Computed values

With PBE+D4, we obtain for the (001) surface plane of MgO (magnesium oxide) (17.0-Å-thick slab) a calculated minimum direct band gap of 3.759 eV. Experiment gives bulk MgO (Fm-3m) a band gap of 7.77 eV (reflectance). With HSE06@PBE, we obtain for the (100) surface plane of tetragonal hafnium oxide (16.0-Å-thick slab) a calculated minimum direct band gap of 5.425 eV. In experiments on bulk HfO2 (monoclinic, P21/c), the smallest direct gap is 5.61 eV (powder, 300 K, diffuse reflectance).